Computed values

We ran r²SCAN on Sc$_4$SnSb$_3$ in Pm-3m and found that its formation energy is -0.94 eV atom⁻¹.

When Y3ScO6 in Ia-3 is calculated with a fit to the RPA's screening (on r2SCAN's bands), the inverse range of the dielectric screening is 1.38 Å⁻¹.

When hexagonal Ge$_2$Sb$_2$Te$_5$ is calculated with HSE06, the computed energy band gap is 0.43 eV. In the lab, it shows an optical gap of 0.5 eV (hexagonal).

We ran r2SCAN+rVV10 on NaAlS$_2$ in Pbca and found that its B$_0$ is 38 GPa.

We ran r2SCAN+rVV10 on ζ-V$_2$O$_5$ in C2/m and found that its computed energy band gap is 1.72 eV. When V2O5 (orthorhombic, Pmmn) is measured, the band gap is 2.24 eV (semiconducting state, below transition temperature).

When CuScOSe in P4/nmm is calculated with HSE06, the computed energy band gap is 2.29 eV.

We ran r²SCAN on AlTaO$_4$ in Cmmm and found that its B$_0$ is 238 GPa.

When A15 Ta$_3$Sn is calculated with PBEsol, the B$_0$ is 193 GPa.

When Sc3ZnB4 in Pmmm is calculated with r²SCAN, the ρ$_{calc}$ is 4.17 g/cc, the E$_{hull}$ (compound itself excluded from the hull) is 32 meV atom⁻¹, the cohesive energy per atom is 5.54 eV atom⁻¹ and the total DOS at the Fermi energy is 0.41 per eV per atom.

We ran r²SCAN on TiRe$_4$N$_3$ in P6$_3$/mmc and found that its magnetic moment per atom is 0.00 μB per atom.

We ran perturbation theory (r2SCAN) on 2H-GaAs (temperature: 300, bands: hse06, carriers: electrons, doping: 18) and found that its AMSET input high-frequency relative permittivity is 11.1.

When the (111) surface of Rb2GeCl6 in Fm-3m is calculated with r2SCAN+rVV10, the IP is 6.89 eV.

We ran r2SCAN+D4 on HfTiTe in P4/nmm (remark: the magnetic order is undecided) and found that its magnetic moment per atom is 0.00 μB per atom.

When ZnGa$_2$GeN$_4$ in I-4 is calculated with HSE06, the computed energy band gap is 2.87 eV. When ZnGa2GeN4 (alloy, P63mc) is measured, the band gap is 3.02 eV.

We ran r²SCAN on Na$_2$TaH$_6$ in P-62m and found that its phonon-limited resistivity at 300 K along the most conductive direction (r2SCAN) is 48.15 μΩ-cm.

When Li$_5$Nb$_5$WO$_{18}$ in P3 is calculated with r2SCANh, the low-frequency dielectric constant is 79.3.

When TlIn8Pb2 in I4/mmm is calculated with PBEsol, the electron-phonon-coupling-weighted log-average phonon energy is 4.7 meV, the London magnetic penetration depth of the defect-free crystal is 36 nm, the intrinsic coherence length ξ$_0$ is 186 nm, the spread of SC gap Δ(k) over the FS is 28 % and the λ$_{ep}$⟨(ħω)²⟩ is 48 meV².

We ran r2SCAN+rVV10 on KNaSb$_2$Se$_4$(001) surface in P1 and found that its surface formation energy is 0.23 J m⁻².

We ran r2SCAN+rVV10 on Tl2PdAs4Se8 in C2/c and found that its computed energy band gap is 0.47 eV.

When MgNbO$_3$ in R3c is calculated with HSE06, the formation energy is -2.63 eV atom⁻¹.

We ran r²SCAN on BaInO in P4/mmm and found that its ρ$_{calc}$ is 6.40 g/cc, its E$_{hull}$ (compound itself excluded from the hull) is 72 meV atom⁻¹, its cohesive energy per atom is 4.22 eV atom⁻¹ and its total DOS at the Fermi energy is 0.17 per eV per atom.

We ran r²SCAN on SrRhAl$_4$Si$_2$ in P4/mmm and found that its ρ$_{calc}$ is 3.92 g/cc, its E$_{hull}$ (compound itself excluded from the hull) is 203 meV atom⁻¹, its cohesive energy per atom is 4.24 eV atom⁻¹ and its total DOS at the Fermi energy is 0.31 per eV per atom.

When Cs3KPdPtC4 in Cm is calculated with r²SCAN, the average volume per atom is 28.1 A^3/atom.

When Be$_2$TiO$_4$ in Cmmm (temperature: 300, grain: 20) is calculated with Boltzmann equation in PET-MAD, on a structure that the potential relaxed and DFT didn't, the off-diagonal fraction κ$_{OD}$/κ$_L$ at 300 K (phonon Boltzmann transport, MLFF) is 3.73 %, the relative contribution of four-phonon processes to the scattering of heat-carrying modes at 300 K, from the Boltzmann transport equation with a machine-learned potential is 8.3 %, the Λ$_{50}$ at 300 K (phonon BTE, MLIP) is 24.4 nm, the BTE-calculated a-axis lattice thermal conductivity κ$_L$ at T = 300 K using a machine learning potential (MLP) is 10.75 W m-1 K-1, the lattice thermal conductivity along the b axis at 300 K from the Boltzmann transport equation with a machine-learning potential is 14.13 W m-1 K-1 and the c-axis lattice thermal conductivity at 300 K from the Boltzmann transport equation with a machine-learned potential is 32.49 W m-1 K-1.

We ran r2SCANh on Ba$_2$TcSi$_7$O$_{18}$ in P312 (remark: the magnetic order is undecided) and found that its magnetic moment per atom is 0.11 μB per atom.

We ran r2SCANh on MgSb2 in I4122 and found that its computed smallest direct gap is 1.60 eV, its ρ$_{calc}$ is 4.76 g/cc and its E$_{hull}$ (compound itself excluded from the hull) is 23 meV atom⁻¹.

When Al$_4$O$_3$(AsO$_4$)$_2$ in P-1 (temperature: 300) is calculated with r2SCAN+D4, the κ$_L$,c(300 K) from DFT (r2SCAN) + phonon BTE is 2.66 W m-1 K-1.

When Ba$_{11}$CdTe$_4$O$_{24}$ in I4$_1$/a is calculated with r2SCAN+rVV10, the magnetic moment per atom is 0.00 μB per atom.

We ran r²SCAN on RuP$_4$(11-3) surface in C2/c (remark: may be polar) and found that its surface formation energy is 1.48 J m⁻².

We ran r2SCAN+rVV10 on Li$_3$InBi$_2$(112) surface in I-42d (remark: may be polar) and found that its surface formation energy is 0.47 J m⁻².

We ran HSE06+D3 on TiBr2 in P63/mmc (no spin) and found that its formation energy is -1.24 eV atom⁻¹. In the lab, TiBr2 (P-3m1) shows a formation enthalpy of -405.4 kJ/mol (298.15 K).

When YScAl$_6$ in P4/mmm is calculated with linear response in r2SCAN, the r2SCAN electron-phonon coupling strength is 0.24.